Compound, Symmetry, System, Method, Remark, Result, measured
rhombohedral Ga₇P₄As₃, R3, ε_biax = +1% in the (0001) plane, DFT-PBEsol, -, ε_zz (z normal to the (0001) plane) -0.453 %, -
tetragonal Hg₂STe, P4/mmm, -, DFT-PBEsol, -, calculated density 9.741 g/cm³; nearest-neighbor distance averaged over all atoms 2.867 Å; unit-cell parameter a 4.083 Å; c 5.735 Å; shortest interatomic distance involving Hg 2.867 Å, -
24R-SiC, R3m, +0.75% biaxial strain in the (0001) plane, MACE-MPA-0 (machine-learned potential), -, volume per atom 11 Å³ per atom, "unstrained SiC (24-layer polytype, R3m): volume 10.37 Å³/atom (diffraction)"
tetragonal VCr₃F₁₂, I4/mmm, -, PBE+U, -, volume per atom 15 Å³ per atom, -
CdPTe3, C2/m, -0.75% uniaxial strain along [100], PBE+D3(BJ), doubtful, hole conductivity effective mass (directional harmonic mean) 0.417 m_e, -
orthorhombic HfV₂TiO₈, Cmm2, with the lattice vectors of HfNb₂TiO₈, DFT-PBEsol, -, nearest-neighbor distance averaged over all atoms 1.905 Å; V-site bond length averaged over the 6 nearest neighbours 1.990 Å, -
rhombohedral Sc₃PO₇, R3m, -, r²SCAN+rVV10, -, hole conductivity effective mass (directional harmonic mean) 2.886 m_e, -
rhombohedral InGaAsSb, R3m, -, DFT-r2SCAN, -, density of states within about 0.2 eV of the Fermi energy 0.084 states/eV per atom, -
tetragonal ScYN₂, I4₁/amd, -, MACE-MPA-0 (machine-learned potential), -, formation enthalpy -1.8 eV/atom, -
ZnTiWO6, Cm, -1% uniaxial strain along [100], DFT (LDA), -, unit-cell parameter a 9.401 Å; b 3.705 Å; c 6.370 Å; calculated density 6.429 g/cm³; nearest-neighbor distance averaged over all atoms 1.821 Å; shortest bond length from O to its first coordination sphere 1.747 Å, -
trigonal Cd₂Zn₂S₃Se, P3m1, -, Stillinger-Weber (force field), -, compression modulus 75 GPa, -
monoclinic Hf₂Ti₃N₅, C2/m, ε_biax = -1.6% in the (001) plane, DFT-PBEsol, -, density of states within about 0.2 eV of the Fermi energy 0.389 states/eV per atom; mean in-plane stress σ_∥ (positive = tensile) -9.842 GPa, -
rhombohedral Ag₅CrF₈, R3̄m, -, PBE+U, -, volume per atom 17 Å³ per atom, -
rhombohedral double perovskite Ba₂BiSbO₆, -, ε_biax = +1.6% in the (101̄0) plane, WC, -, volume per atom 16 Å³ per atom, unstrained Ba2BiSbO6 (R-3): volume 15.66 Å³/atom (diffraction)
hexagonal Al₂NP, P6̄m2, -, DFT-HSE06, -, calculated min. direct gap 1.813 eV, -
cubic CsSnBr₃, -, "ε_[110] = +2%, uniaxial", DFT-PBE, -, calculated density 3.929 g/cm³; nearest-neighbor distance averaged over all atoms 3.192 Å; shortest bond length from Cs to its first coordination sphere 4.125 Å; distance from Cs to its farthest first-shell neighbor 4.263 Å; mean strain normal to the load axis -0.703 %, -
luzonite Ga3AlAs4, P-43m, "+2.4% biaxial strain in the (001) plane, other dimensions held", DFT-r2SCAN, -, hole conductivity effective mass (directional harmonic mean) 0.123 m_e; strain energy 13.17 meV atom⁻¹; mean in-plane stress σ_∥ (positive = tensile) 3.674 GPa, -
orthorhombic MnTe, Cmc2₁, -, DFT-PBEsol, -, polycrystalline shear modulus in the Voigt-Reuss-Hill approximation 8.88 GPa; VRH-averaged elastic modulus E 24.86 GPa; max. atomic spin moment m_s 4.008 μB; Poisson's ratio (Hill) 0.400; longitudinal sound speed in the polycrystalline material 3.188 km s⁻¹; polycrystalline shear wave velocity 1.304 km s⁻¹, "MnTe (F-43m): Young's modulus 34 GPa (film, nanoindentation on the); MnTe (NiAs type, P63/mmc): ordered moment 5 μB (for Mn); MnTe (hexagonal, P63/mmc): longitudinal speed of sound 3.42 km/s (82 K, in 40 kOe magnetic field), transverse speed of sound 1.83 km/s (81 K, in 40 kOe magnetic field)"
tetragonal SiTa, I4̄m2, -, DFT-r2SCAN, -, volume per atom 17 Å³ per atom, -
trigonal Si₂GeSn, P3m1, ε_biax = +2.4% in the (101̄0) plane, DFT-PBEsol, -, density of states within about 0.2 eV of the Fermi energy 0.050 states/eV per atom, -
CdNiO2, R-3m, "+2.4% biaxial strain in the (0001) plane, other dimensions held", DFT-PBE, -, net magnetic moment μ 0.0 μ_B/atom, -
cubic AlVO₃, Pm3̄m, -, DFT-HSE06, -, net magnetic moment μ 0.4 μ_B/atom, -
Co3IrSi4, R3, -, DFT-r2SCAN, -, calculated density 8.823 g/cm³; nearest-neighbor distance averaged over all atoms 2.324 Å; unit-cell parameter a 6.343 Å; c 7.800 Å; Ir-site bond length averaged over the 13 nearest neighbours 2.600 Å, -
orthorhombic NiAuSn₈, C222, "ε_[010] = -2.25%, uniaxial", MACE-MPA-0 (machine-learned potential), -, volume per atom 25 Å³ per atom, -
hexagonal Al₂BN₃, P6₃mc, -, HSE06@PBE, -, calculated E_gap 5.7 eV, -
rhombohedral BeGeCTe, R3m, -, rev-vdW-DF2, -, calculated E_gap 0.0 eV, -
PtO2, -, "sheet, -0.8% biaxial strain in its plane", PW91, -, strain energy 2.084 meV atom⁻¹; mean normal membrane stress (tension positive) -1.470 N/m, -
CoCl₂, -, "two-dimensional structure, ε = +4% along the shortest lattice translation, zero transverse strain", DFT-PBE, -, nearest-neighbor distance averaged over all atoms 2.428 Å; thickness d from the bottommost to the topmost atom 2.592 Å; shortest bond length from Cl to its first coordination sphere 2.428 Å; distance from Cl to its farthest first-shell neighbor 2.476 Å, -
orthorhombic Al₃PAs₂, Imm2, -, SevenNet-l3i5 (machine-learned potential), -, elastic-constant Debye temperature T_D 381.9 K, -
monoclinic Sc₃InAl₂N₆, Cm, ε_biax = +1.5% in the (001) plane, DFT-PBEsol, -, strain energy 7.218 meV atom⁻¹; mean in-plane stress σ_∥ (positive = tensile) 7.187 GPa, -
zinc-blende InSb, -, -, DFT (LDA), -, calculated E_gap 0.0 eV, band gap 0.16 eV
Pt2Mo-type VNi₂, -, "ε_[100] = +1.5%, uniaxial", PET-OMAD-S (machine-learned potential), -, volume per atom 11 Å³ per atom, unstrained VNi2 (Immm): volume 11.57 Å³/atom (diffraction)